At the DFT-LDA level, Sc3GaO6 in R3 shows a D_calc of 4.620 g/cm^3, a mean nearest-neighbour (NN) spacing of 1.993 Å, an a of 5.200 Å, a unit cell dimension c of 13.84 Å and a mean distance d_avg of the 6 nearest atoms from the Sc site of 2.101 Å.

According to PBE+D3(BJ), monoclinic TiPtS2Se2 in P2/m has a D_calc of 6.529 g/cm^3, a mean nearest-neighbour (NN) spacing of 2.458 Å, an a of 5.660 Å, a b lattice parameter of 3.547 Å, a unit cell dimension c of 5.906 Å and a β (conventional cell) of 94.07 degrees.

At the GGA-PBE level, orthorhombic ScAlN2 in Pmmn shows a D_calc of 4.129 g/cm^3, a mean nearest-neighbour (NN) spacing of 2.089 Å, an a of 3.025 Å, a b lattice parameter of 4.401 Å, a unit cell dimension c of 6.038 Å and a mean distance d_avg of the 6 nearest atoms from the Al site of 2.112 Å.

At the r²SCAN level, rhombohedral La3Ni2 in R-3 shows a D_calc of 6.995 g/cm^3, a mean nearest-neighbour (NN) spacing of 2.828 Å, an a of 8.876 Å, a unit cell dimension c of 16.72 Å and a mean distance d_avg of the 9 nearest atoms from the Ni site of 3.020 Å.

At the PBE+D3(BJ) level, GeSSe in P21/m shows a D_calc of 4.893 g/cm^3, a mean nearest-neighbour (NN) spacing of 2.462 Å, an a of 5.858 Å, a b lattice parameter of 3.506 Å, a unit cell dimension c of 6.070 Å and a β (conventional cell) of 90.65 degrees. Experimentally, GeSSe (α) has a density of 4 g/cm³.

At the GGA-PBE level, tetragonal BaSrHf2O6 in P4/mmm shows a D_calc of 7.763 g/cm^3, a mean nearest-neighbour (NN) spacing of 2.256 Å, an a of 5.898 Å, a unit cell dimension c of 4.168 Å and a mean distance d_avg of the 6 nearest atoms from the Hf site of 2.085 Å.

According to GGA-PBEsol, Nowotny–Juza lithium zinc phosphide (uniaxial strain ε = -0.5% along [001]) has a D_calc of 3.792 g/cm^3, a mean nearest-neighbour (NN) spacing of 2.449 Å, a d_min(Zn–first shell) of 2.449 Å and a longest Zn bond length in the first coordination shell of 2.449 Å.

According to GGA-PBEsol, monoclinic TaNb2P3 in Cm (Cm atomic arrangement with 42% mixed pairs) has a D_calc of 8.193 g/cm^3, a mean nearest-neighbour (NN) spacing of 2.515 Å, an a of 11.76 Å, a b lattice parameter of 3.322 Å, a unit cell dimension c of 9.938 Å and a β (conventional cell) of 106.4 degrees.

At the GGA-PBE level, beta-Sn3N4 in P63/m shows a D_calc of 5.696 g/cm^3, a mean nearest-neighbour (NN) spacing of 2.052 Å, an a of 8.940 Å, a unit cell dimension c of 3.472 Å and a mean distance d_avg of the 4 nearest atoms from the Sn site of 2.060 Å. In the lab, Sn3N4 (γ, spinel, Fd-3m) shows a density of 7.42 g/cm³.

At the GGA-PBE level, CsNiAs2Te7 in C2 shows a D_calc of 5.155 g/cm^3, a mean nearest-neighbour (NN) spacing of 2.776 Å, an a of 11.03 Å, a b lattice parameter of 10.07 Å, a unit cell dimension c of 7.363 Å and a β (conventional cell) of 103.5 degrees.

According to r²SCAN, Cs3LaBr6 in Fm-3m has a D_calc of 3.355 g/cm^3, a mean nearest-neighbour (NN) spacing of 3.277 Å, an a of 12.63 Å and a mean distance d_avg of the 6 nearest atoms from the La site of 2.919 Å.

According to GGA-PBEsol, 2H delafossite copper aluminum oxide has a D_calc of 5.124 g/cm^3, a mean nearest-neighbour (NN) spacing of 1.869 Å, an a of 2.851 Å, a unit cell dimension c of 11.29 Å and a mean distance d_avg of the 6 nearest atoms from the Al site of 1.908 Å. Experimentally, it has a = 2.858, c = 11.293 Å (diffraction). Experimentally, CuAlO2 (delafossite, R-3m) has a density of 5.06 g/cm³.

According to GGA-PBEsol, In2SbBi in R3m has a D_calc of 6.419 g/cm^3, a mean nearest-neighbour (NN) spacing of 2.847 Å, an a of 4.678 Å, a unit cell dimension c of 22.95 Å and a mean distance d_avg of the 4 nearest atoms from the In site of 2.866 Å.

According to GGA-PBE, RuBC in P-6m2 (remark: not the ground state) has a D_calc of 7.606 g/cm^3, a mean nearest-neighbour (NN) spacing of 1.925 Å, an a of 2.732 Å, a unit cell dimension c of 4.184 Å and a mean distance d_avg of the 12 nearest atoms from the Ru site of 2.620 Å.

At the GGA-PBE level, rhombohedral Li2SnWO6 in R3 shows a D_calc of 6.391 g/cm^3, a mean nearest-neighbour (NN) spacing of 1.954 Å, an a of 5.184 Å, a unit cell dimension c of 13.81 Å and a mean distance d_avg of the 3 nearest atoms from the Sn site of 2.044 Å.

At the GGA-PBE level, trigonal CaMg2Bi2 in P-3m1 shows a D_calc of 5.488 g/cm^3, a mean nearest-neighbour (NN) spacing of 3.023 Å, an a of 4.787 Å, a unit cell dimension c of 7.726 Å and a mean distance d_avg of the 6 nearest atoms from the Ca site of 3.327 Å. Measurements on it find a density of 5.8 g/cm³ (Al2CaSi2 type, direct density measurement) and a = 4.73, c = 7.68 Å (Al2CaSi2 type, X-ray diffraction).

At the r²SCAN level, cubic Ti3Ge in Pm-3n shows a D_calc of 5.618 g/cm^3, a mean nearest-neighbour (NN) spacing of 2.593 Å, an a of 5.037 Å and a mean distance d_avg of the 14 nearest atoms from the Ti site of 2.927 Å.

At the GGA-PBE level, cubic calcium ruthenium trioxide in Pm-3m shows a D_calc of 5.228 g/cm^3, a mean nearest-neighbour (NN) spacing of 2.121 Å, an a of 3.917 Å and a mean distance d_avg of the 6 nearest atoms from the Ru site of 1.958 Å.

According to GGA-PBEsol, hexagonal Y2InGaO6 in P-6m2 has a D_calc of 5.782 g/cm^3, a mean nearest-neighbour (NN) spacing of 2.058 Å, an a of 3.588 Å, a unit cell dimension c of 11.80 Å and a mean distance d_avg of the 6 nearest atoms from the Y site of 2.284 Å.

At the r²SCAN level, orthorhombic Hf2ZrNbSi4 in Pmm2 shows a D_calc of 7.845 g/cm^3, a mean nearest-neighbour (NN) spacing of 2.660 Å, an a of 3.758 Å, a b lattice parameter of 7.538 Å, a unit cell dimension c of 4.882 Å and a mean distance d_avg of the 6 nearest atoms from the Nb site of 2.653 Å.

According to GGA-PBE, cubic V6PdSi in Pm-3 has a D_calc of 6.781 g/cm^3, a mean nearest-neighbour (NN) spacing of 2.411 Å, an a of 4.759 Å and a mean distance d_avg of the 12 nearest atoms from the Pd site of 2.672 Å.

At the r²SCAN level, monoclinic W3TaSi5 in Cm shows a D_calc of 11.14 g/cm^3, a mean nearest-neighbour (NN) spacing of 2.544 Å, an a of 8.825 Å, a b lattice parameter of 3.278 Å, a unit cell dimension c of 9.348 Å and a β (conventional cell) of 105.8 degrees.

According to r²SCAN, orthorhombic molybdenum phosphide (MoP) in Cmcm has a D_calc of 7.509 g/cm^3, a mean nearest-neighbour (NN) spacing of 2.394 Å, an a of 3.150 Å, a b lattice parameter of 8.485 Å, a unit cell dimension c of 4.201 Å and a mean distance d_avg of the 2 nearest atoms from the P site of 2.411 Å. When MoP (hexagonal, P-6m2) is measured, the density is 7.34 g/cm³ (298 K).

According to GGA-PBE, trigonal In8P2As3Sb3 in P3m1 has a D_calc of 5.209 g/cm^3, a mean nearest-neighbour (NN) spacing of 2.692 Å, an a of 4.445 Å, a unit cell dimension c of 29.26 Å and a mean distance d_avg of the 4 nearest atoms from the In site of 2.732 Å.